Task: estimate the DFT-PBEsol result for PtGe [P4/nmm, no. 129].
Answer: formation energy -0.4 eV per atom
Experimentally, PtGe (Pnma) has a formation enthalpy of -91 kJ/mol (by direct synthesis calorimetry).

Q: What does optB88-vdW give for PdCu3 [Pmm2]?
A: The formation energy is -0.1 eV per atom.

Q: What does hybrid DFT (HSE06) give for LuTaS4 [C2/c, no. 15]?
A: The formation energy is -1.5 eV per atom.

Task: estimate the DFT (LDA) result for HfNiP [P63/mmc, no. 194].
Answer: formation energy -1.2 eV per atom

Q: What does PET-MAD-S 1.6 (machine-learned potential) give for Zn4SnTe5 [R-3m, no. 166]?
A: The formation energy is -0.3 eV per atom.

Task: estimate the AM05 result for Mg2SiGeP4 [I-4, no. 82].
Answer: formation energy -0.3 eV per atom

Task: estimate the OFR2 result for SrYGa4 [I-4m2].
Answer: formation energy -0.6 eV per atom

Q: What does MS2 give for BaSrZr2O6 [Imm2, no. 44] (remark: doubtful: it includes the strain energy of another functional's geometry)?
A: The formation energy is -3.5 eV per atom.

Task: estimate the OFR2 result for Hf2TiN2 [R-3m].
Answer: formation energy -1.6 eV per atom

Q: What does hybrid DFT (HSE06) give for MnVF6 [R-3] (remark: doubtful: it relaxed to a cell whose proportions differ from the given one's by over 8%)?
A: The formation energy is -3.1 eV per atom.

Task: estimate the DFT (r2SCAN) result for Ag3AsS4 [I-42m, no. 121].
Answer: formation energy -0.2 eV per atom

Task: estimate the DFT (r2SCAN) result for AgCd2InSe4 [Cm, no. 8].
Answer: formation energy -0.6 eV per atom

Q: What does revTPSS give for La2Rh3Pt [R-3m]?
A: The formation energy is -0.8 eV per atom.

Task: estimate the DFT (LDA) result for Ge3Sn2C3 [Fmm2, no. 42] (remark: doubtful: it includes the strain energy of another functional's geometry).
Answer: formation energy 0.7 eV per atom

Q: What does PET-MAD-S 1.6 (machine-learned potential) give for LaAgCuIn3 [P-6m2, no. 187]?
A: The formation energy is -0.3 eV per atom.

Q: What does DFT (r2SCAN) give for Sc3TlIn2Te6 [C2/m]?
A: The formation energy is -1.0 eV per atom.

Task: estimate the DFT (r2SCAN) result for TaNbTi2C2 [P3m1].
Answer: formation energy -0.7 eV per atom

Q: What does DFT-PBEsol give for Rb2CdZnAs2 [P-6m2, no. 187]?
A: The formation energy is -0.4 eV per atom.

Q: What does DFT (r2SCAN) give for BeZnSi2Sb4 [I-4, no. 82]?
A: The formation energy is 0.0 eV per atom.

Q: What does DFT (LDA) give for Pd4Sn [Cmmm, no. 65] (remark: doubtful: it includes the strain energy of another functional's geometry)?
A: The formation energy is -0.2 eV per atom.

Q: What does DFT (r2SCAN) give for CrRh2 [Immm, no. 71] (remark: not the ground state; doubtful: a missing or small moment may come from starting with too little spin, or none)?
A: The formation energy is 0.1 eV per atom.

Task: estimate the hybrid DFT (HSE06) result for Sr2LaHfO6 [C2/m, no. 12].
Answer: formation energy -2.9 eV per atom

Task: estimate the revTPSS result for Ba6ZrSe5S3 [Fmm2] (remark: doubtful: it includes the strain energy of another functional's geometry).
Answer: formation energy -2.0 eV per atom

Task: estimate the PET-OMat-S (machine-learned potential) result for Ti6AuAs2 [P-62m, no. 189].
Answer: formation energy -0.6 eV per atom

Task: estimate the AM05 result for SrCaAgP [F-43m].
Answer: formation energy -0.6 eV per atom

Q: What does DFT-PBEsol give for SnO2 [Pnma, no. 62]?
A: The formation energy is -1.6 eV per atom.
Experimentally, SnO2 (rutile, P42/mnm) has a formation enthalpy of -138.8 kcal/mol, or -2.006 eV/atom.

Task: estimate the DFT-PBEsol result for InPd [P63/mmc, no. 194].
Answer: formation energy -0.4 eV per atom
As measured, InPd (Pm-3m) has a formation enthalpy of -122.8 kJ/mol (powder, 320 K, liquid-tin solution calorimetry).

Task: estimate the PET-MAD-S 1.6 (machine-learned potential) result for MgInGaTe2S2 [P1, no. 1].
Answer: formation energy -0.8 eV per atom

Q: What does DFT-PBEsol give for Ca2Mg2Ag3AuZn2 [C2, no. 5]?
A: The formation energy is -0.3 eV per atom.

Q: What does PET-MAD-S 1.6 (machine-learned potential) give for Y2SbTe [R-3m, no. 166]?
A: The formation energy is -1.5 eV per atom.

Task: estimate the PET-OMat-S (machine-learned potential) result for Ba2CuAg [R3m, no. 160].
Answer: formation energy -0.1 eV per atom

Task: estimate the PET-OMAD-S (machine-learned potential) result for Ga2SbAs [Cm, no. 8].
Answer: formation energy -0.1 eV per atom